Calculated properties

At the PBEsol level, tetragonal MgRhCu2 (space group I4/mmm) shows a formation energy of -0.10 eV per atom. At the HSE06 level, monoclinic RbKAuP (space group P21/m) shows a calculated band gap of 1.47 eV. According to PBEsol, TiO2 (space group Pna21) (+2% uniaxial strain along [010]) has a lattice constant a of 5.841 Å, a lattice constant b of 8.500 Å, a lattice constant c of 5.841 Å, a density of 1.829 g/cm³, a mean distance to the nearest neighbour of 1.806 Å and a shortest distance from O to its first shell of neighbours of 1.806 Å. Experiment gives unstrained TiO2 (rutile, P42/mnm) a density of 4.24 g/cm³ (specific gravity of mineral). According to HSE06, cubic MnPt3 (space group Pm-3m) (in the MnFe3 lattice) has a density of states within about 0.2 eV of the Fermi level of 0.419 states/eV per atom, a spin polarisation near the Fermi level of 21.94 % and a largest spin moment on one atom of 4.195 μB. Experimentally, unstrained MnPt3 (Pm-3m) has an ordered moment of 3.6 μB (for Mn, 77 K, neutron diffraction with magnetization). At the r2SCAN level, orthorhombic HfVN2 (space group Pmmn) (in the HfTiN2 lattice) shows a mean distance to the nearest neighbour of 2.117 Å and a mean distance from the V site to its 6 nearest neighbours of 2.195 Å. At the PET-OMat-S+D3(BJ) (machine-learned potential) level, tetragonal BeCdSn2As4 (space group I-4) shows a volume of 24.9 Å³ per atom. At the PBEsol level, tetragonal BaCrNiAs2 (space group I-4m2) (pressurized to 16 GPa) shows a volume of 17.0 Å³ per atom. At the PBEsol+SOC level, trigonal Mg2EuAs2 (space group P-3m1) ((0001) biaxial strain, ε = -1.5%) shows a calculated band gap of 0.00 eV. At the HSE06 level, orthorhombic BaSrO4 (space group Cmmm) ((100) biaxial strain, ε = +0.5%) shows a calculated smallest direct gap of 4.231 eV. According to r2SCAN, tetragonal WCuAl2 (space group I4/mmm) has a volume of 14.2 Å³ per atom. At the PBEsol level, hexagonal TaV2C (space group P63/mmc) (remark: without LO-TO splitting) shows a highest zone-center phonon frequency of 711 cm⁻¹. At the LDA level, LaLu2Cu (space group P4mm) shows an elastic Debye temperature of 187.2 K.